{"formula": "Ba2CdH6", "sg": "Fm-3m", "xc": "DD-RSH-CAM", "calculated electronic band gap [eV]": 3.1}
{"formula": "BaAuSn3", "sg": "I4mm", "xc": "DFT-PBEsol", "E_form [eV atom⁻¹]": -0.6}
{"formula": "ZrSn2Te6", "sg": "R-3", "xc": "rVV10", "remark": "doubtful: it relaxed to a cell whose proportions differ from the given one's by over 8%", "density of states N(E) averaged over approximately E_F ± 0.2 eV [states/eV per atom]": 0.823}
{"formula": "Sc2FeRu", "sg": "P4/mmm", "xc": "DFT-PBEsol", "density of states N(E) averaged over approximately E_F ± 0.4 eV [states/eV per atom]": 1.162, "spin polarization near the Fermi level [%]": -55.35, "highest Gamma-point phonon wavenumber of the calculated cell [cm^-1]": 276.4, "largest atomic spin magnetic moment [Bohr magnetons]": 1.374}
{"formula": "Al4P3N", "sg": "P-43m", "xc": "DFT-PBEsol", "directional harmonic mean hole mass ⟨1/m_h*⟩⁻¹ [m_0]": 0.401, "G_H [GPa]": 54.60, "Young's modulus (Voigt–Reuss–Hill average) [GPa]": 139.4, "highest Gamma-point phonon wavenumber of the calculated cell [cm^-1]": 515.8, "enthalpy of mixing ΔH_mix from the F-43m end members AlP and AlN [meV atom⁻¹]": 169.3, "Hill-averaged Poisson ratio": 0.277}
{"formula": "LaBrClI", "sg": "Pm", "case": "under +2.25% shear between [100] and [010]", "xc": "LDA (VWN)", "calculated electronic band gap [eV]": 2.5}
{"formula": "antiperovskite Ca3SnO", "sg": "Pm-3m", "case": "-4.5% uniaxial deformation along [111], cell otherwise fixed", "xc": "rev-vdW-DF2", "energy relative to the unstrained structure [meV atom⁻¹]": 19.50, "σ_uniaxial (tensile > 0) [GPa]": -6.454}
{"formula": "Ca3GeS4", "sg": "Pmm2", "xc": "DFT-PBEsol", "remark": "without LO-TO splitting", "top zone-centre optical mode [cm^-1]": 284}
{"formula": "Fe6BSiGe", "sg": "P-6", "xc": "hybrid DFT (HSE06)", "magnetic moment per atom [μB per atom]": 1.6}
{"formula": "rock-salt GaTe", "sg": "Fm-3m", "case": "-3% uniaxial strain along [111], other dimensions held", "xc": "HISS+SOC", "lowest optical-branch frequency at the BZ center (negative for an imaginary mode) [cm^-1]": 70.92}
{"formula": "B2 VRu", "sg": "Pm-3m", "case": "-1% biaxial strain in the (111) plane", "xc": "HISS", "mean atomic volume [A^3/atom]": 13, "lab value": "unstrained VRu (Pm-3m): volume = 13.37 Å³/atom (diffraction)"}
{"formula": "Ag2ZnCl4", "sg": "I-4", "xc": "PET-OMAD-S (machine-learned potential)", "bulk elastic modulus [GPa]": 13}
{"formula": "Ti2SiAsTe2", "sg": "P-4m2", "xc": "HSE06+D3(BJ)", "mean atomic volume [A^3/atom]": 19}
{"formula": "Sr3PbO4", "sg": "Amm2", "xc": "hybrid DFT (HSE06)", "calculated min. direct gap [eV]": 2.747}
{"formula": "D03 Fe3Ga", "case": "at a pressure of 4 GPa", "xc": "DFT (r2SCAN)", "remark": "without LO-TO splitting", "top zone-centre optical mode [cm^-1]": 300}
{"formula": "BaGeAs2O8", "sg": "C2/m", "case": "-1% equibiaxial strain in (001)", "xc": "SevenNet-l3i5+D3(BJ) (machine-learned potential)", "energy relative to the unstrained structure [meV atom⁻¹]": 1.492, "avg. in-plane stress (+ = tension) [GPa]": -1.708}
{"formula": "Ti5NbCN5", "sg": "P3m1", "xc": "r²SCAN+D3(BJ)-ATM", "density of states N(E) averaged over approximately E_F ± 0.4 eV [states/eV per atom]": 0.380}
{"formula": "D022 NbPd3", "sg": "I4/mmm", "xc": "r²SCAN+SOC", "mean atomic volume [A^3/atom]": 15, "lab value": "volume = 15.01 Å³/atom (diffraction)"}
{"formula": "Al2Cl2IBr3", "sg": "P1", "xc": "rVV10", "mean atomic volume [A^3/atom]": 28}
{"formula": "LaRu2Si2N", "sg": "I4/mmm", "case": "uniaxial [110] strain of +1.5%", "xc": "PBEsol+DMFT", "calculated electronic band gap [eV]": 0.0}
{"formula": "AlB7N8", "sg": "P3m1", "case": "-0.5% biaxial strain in the (0001) plane", "xc": "DFT-PBEsol", "lowest optical-branch frequency at the BZ center (negative for an imaginary mode) [cm^-1]": 126.7, "lattice thermal conductivity at 300 K, averaged over x, y and z [W/m-K]": 282.3, "phonon thermal conductivity perpendicular to the c-axis at 300 K [W/m-K]": 365.4, "c-axis lattice thermal conductivity at 300 K [W/m-K]": 115.9, "isotropic average of the lattice thermal conductivity tensor at 300 K in the absence of isotopic disorder [W/m-K]": 377.5}
{"formula": "Hg2Mg3S3Te2", "sg": "R3m", "xc": "MACE-MPA-0 (machine-learned potential)", "lowest optical-branch frequency at the BZ center (negative for an imaginary mode) [cm^-1]": 16.09}
{"formula": "Bi3O4Br", "sg": "P4/mmm", "xc": "DFT (r2SCAN)", "mean atomic volume [A^3/atom]": 18, "lab value": "Bi3O4Br (Pnna): volume = 19.23 Å³/atom (diffraction)"}
{"formula": "InAlPSb", "sg": "Pmm2", "case": "at a pressure of 6 GPa", "xc": "DFT (r2SCAN)", "a [Å]": 4.101, "length of lattice vector b [Å]": 4.176, "cell parameter along the c axis [Å]": 5.869, "mass density [g cm⁻³]": 4.866, "average nearest-neighbor distance [Å]": 2.459, "shortest Sb–neighbor distance in the first coordination shell [Å]": 2.572}
{"formula": "Ta2WSiC4", "sg": "P3m1", "xc": "OFR2", "density of states N(E) averaged over approximately E_F ± 0.2 eV [states/eV per atom]": 0.488}
{"formula": "Ni2AgSn", "sg": "P63/mmc", "xc": "PET-OMat-S (machine-learned potential)", "remark": "without LO-TO splitting", "top zone-centre optical mode [cm^-1]": 228}
{"formula": "Li2Ta2SeS3", "sg": "P3m1", "case": "uniaxial [1-100] strain of -1.5%", "xc": "DFT-PBEsol", "mean atomic volume [A^3/atom]": 16}
{"formula": "MgZn2As2", "sg": "P-3m1", "xc": "GW (G0W0@HSE06)", "calculated min. direct gap [eV]": 1.720}
{"formula": "Ca2ZnF6", "sg": "P-3m1", "xc": "AFQMC", "E_coh per atom [eV atom⁻¹]": 4.646}
{"formula": "Ca4AsSbO", "sg": "I4mm", "case": "+1.6% equibiaxial strain in (100)", "xc": "r²SCAN+D3(BJ)", "energy relative to the unstrained structure [meV atom⁻¹]": 4.511, "avg. in-plane stress (+ = tension) [GPa]": 1.833}
{"formula": "GaAl4SbAs4", "sg": "Imm2", "case": "at 6 GPa", "xc": "DFT (r2SCAN)", "remark": "doubtful", "average ε_∞": 8.950, "mean long-wavelength refractive index": 2.992}
{"formula": "Lu2Sn2O7", "sg": "C2/m", "xc": "vdW-DF", "directional harmonic mean hole mass ⟨1/m_h*⟩⁻¹ [m_0]": 2.286}